Compound, Symmetry, System, Functional, Remark, Result, experiment
indium monoarsenide (InAs), -, -, HSEsol, -, bulk modulus B 63 GPa, bulk modulus 60 GPa (zincblende)
inverse spinel magnesium thioindate, "Imma, orthorhombic", -, DFT-r2SCAN, -, cell parameter a 7.656 angstrom; length of lattice vector b 7.574 angstrom; c 10.720 angstrom, -
CrB, Cmcm, -, "PET-OMATPES (a learned potential that was trained on r²SCAN), at its own relaxed structure and not DFT's", -, mean atomic volume 8 Å^3/atom, volume 8.55 Å³/atom (diffraction)
AuCu3-type LaPd3, -, -, r²SCAN0, -, ΔH_f -1.0 eV/atom, -
columbite magnesium metaniobate, -, -, HSE06+D3, -, ΔH_f -2.8 eV/atom, "formation enthalpy -2576 kJ/mol (powder, DSC heat of reaction of MgO with Nb2O5)"
indium orthovanadate (InVO4), "Cmcm, orthorhombic", -, vdW-DF-cx, -, ΔH_f -2.1 eV/atom, -
mercury(II) telluride (HgTe), "F-43m, cubic", -, vdW-DF2, without LO-TO splitting, highest Γ-point phonon frequency 82 1/cm, "HgTe (zinc blende, F-43m): highest zone-centre phonon 116 cm⁻¹ (film, 1.5 K, resonant Raman scattering)"
Na1 P2 S6 Yb1, "P-1, triclinic", -, RPBE, -, ΔH_f -0.7 eV/atom, -
paramelaconite (Cu4O3), -, with r2SCAN cell and atomic positions, mTASK, -, theoretical band gap 0.8 eV, "Cu4O3 (paramelaconite, I41/amd): optical gap 1.75 eV (298 K, approximate, sputtered film, direct allowed transition assumed, Tauc plot)"
B2 TiNi, Pm-3m, -, revTPSS, -, C33 203 GPa; C44 54.7 GPa; C66 54.7 GPa, C44 40 GPa (B2)
Eu1 K2 Se5 Si1, "P2_1/c, monoclinic", -, vdW-DF3-opt2, -, ΔH_f -1.1 eV/atom, -
Laves phase CsBi2, -, -, BEEF-vdW, -, longitudinal elastic wave velocity 2.22 km s⁻¹; speed of sound (shear) 1.14 km s⁻¹; Debye temperature 110 K, "Debye temperature 123 K (single crystal, calorimetric, low-temperature specific heat)"